First-principles data

YGe2SbTe5 (space group #156), Pb-for-Sb substitution, 14.3% Pb by rVV10 => cell length a 4.343 angstrom, c-axis length 17.60 angstrom, mean distance between the dopant and its 6 nearest neighbours 3.262 angstrom, volumetric strain based on volume per atom 0.685 %
Ga3BAs4 (space group P-43m), C substituting for As, 1 in 16 by DFT-PBE => cell length a 5.460 angstrom, average nearest-neighbor distance at the doped site 1.613 angstrom, volumetric strain based on volume per atom -3.823 %
A15 Mo3Ga, Ge-for-Ga substitution, 1 in 8 by DFT-PBEsol => cell length a 4.914 angstrom, mean distance between the dopant and its 12 nearest neighbours 2.746 angstrom, volumetric strain based on volume per atom -0.031 %
SnSSe (space group #156) by r2SCAN+D3(BJ) => cell length a 3.744 angstrom, c-axis length 18.31 angstrom
B2NP (space group P3m1) by DFT-PBEsol => cell length a 2.876 angstrom, c-axis length 4.854 angstrom
antifluorite dipotassium monoxide by DFT (r2SCAN) => cell length a 6.372 angstrom [experimental value: a = 6.453 Å (fluorite or antifluorite)]
ordered PdSe1.5S0.5 (space group #4) by rev-vdW-DF2 => cell length a 5.897 angstrom, unit-cell parameter b 5.808 angstrom, c-axis length 7.181 angstrom
ordered MoSe0.5Te1.5 (space group #156), Cl-for-Se substitution (site 2 of 2), 12.5% Cl by rVV10 => cell length a 3.541 angstrom, c-axis length 27.84 angstrom, mean distance between the dopant and its 3 nearest neighbours 2.593 angstrom, volumetric strain based on volume per atom 0.005 %
NbMo2SnS8 (space group #187) by PBE+D3(BJ) => cell length a 3.296 angstrom, c-axis length 23.82 angstrom
FeSe (iron monoselenide) (space group #194) by DFT-PBEsol => cell length a 3.718 angstrom, c-axis length 4.885 angstrom [experimental value: a = 3.644 Å (NiAs type)]
TiMoS2Se2 (space group #187), Sc-for-Ti substitution, 1 in 4 by PBE+D3(BJ) => cell length a 3.331 angstrom, c-axis length 11.92 angstrom, mean distance between the dopant and its 6 nearest neighbours 2.514 angstrom, volumetric strain based on volume per atom 1.285 %
Li2VAlO4 (space group P2/m), Ga substituting for Al, 1 in 4 by DFT-PBE => cell length a 5.110 angstrom, unit-cell parameter b 2.860 angstrom, c-axis length 5.147 angstrom, mean distance between the dopant and its 6 nearest neighbours 2.024 angstrom, volumetric strain based on volume per atom 1.250 %
Hf2TiN3 (space group #139) by DFT-PBE => cell length a 3.160 angstrom, c-axis length 13.46 angstrom, crystallographic density Dx 11.04 g/cm^3, average nearest-neighbour interatomic distance 2.193 angstrom, separation of the closest pair of atoms 2.150 angstrom
CaCl2 (calcium dichloride) (space group #225) by DFT (r2SCAN) => cell length a 6.702 angstrom
laitakarite (Bi4Se3), S-for-Se substitution (3-fold site), 1 in 12 by PBE+D3(BJ) => cell length a 4.272 angstrom, c-axis length 39.29 angstrom, mean distance between the dopant and its 3 nearest neighbours 2.786 angstrom, volumetric strain based on volume per atom -0.627 %
ordered ZnS0.5Se0.5 (space group #156), As-for-Se substitution, under +3% of biaxial strain in the (0001) plane, 11.1% As by DFT-PBEsol => cell length a 3.997 angstrom, c-axis length 6.285 angstrom, mean distance between the dopant and its 4 nearest neighbours 2.408 angstrom, volumetric strain based on volume per atom 0.317 %
NbCo3 (space group #123), Pt-for-Co substitution (site 1 of 2), under -2% of biaxial strain in the (001) plane, 8.33% Pt by DFT-PBE => cell length a 3.557 angstrom, c-axis length 3.788 angstrom, mean distance between the dopant and its 12 nearest neighbours 2.615 angstrom, volumetric strain based on volume per atom 2.389 %
CoNiGeSi3 (space group #160), Mn-for-Ni substitution, 1 in 4 by DFT-PBE => cell length a 3.869 angstrom, c-axis length 19.01 angstrom, mean distance between the dopant and its 8 nearest neighbours 2.363 angstrom, volumetric strain based on volume per atom 0.369 %
RuPtGeSi (space group #4) by DFT-PBE => cell length a 4.813 angstrom, unit-cell parameter b 4.851 angstrom, c-axis length 4.944 angstrom
ordered CdS0.5Se0.5 (space group #160), N-for-S substitution, 1 in 7 by DFT-PBEsol => cell length a 4.135 angstrom, c-axis length 20.57 angstrom, mean distance between the dopant and its 4 nearest neighbours 2.152 angstrom, volumetric strain based on volume per atom -3.424 %
PtPdSi2 (space group #11) by DFT-PBEsol => cell length a 5.571 angstrom, unit-cell parameter b 3.534 angstrom, c-axis length 5.985 angstrom
tetragonal SiS2 (space group I-42d) by DFT (r2SCAN) => cell length a 5.544 angstrom, c-axis length 8.695 angstrom [experimental value: a = 5.42, c = 8.718 Å (diffraction)]
ordered Ga0.5Al0.5P0.5Sb0.5 (space group #156), Hg-for-Al substitution, 11.1% Hg by DFT-PBEsol => cell length a 4.072 angstrom, c-axis length 6.852 angstrom, mean distance between the dopant and its 4 nearest neighbours 2.654 angstrom, volumetric strain based on volume per atom 0.349 %
HfCoNiSi2 (space group #119) by DFT-PBEsol => cell length a 3.688 angstrom, c-axis length 9.638 angstrom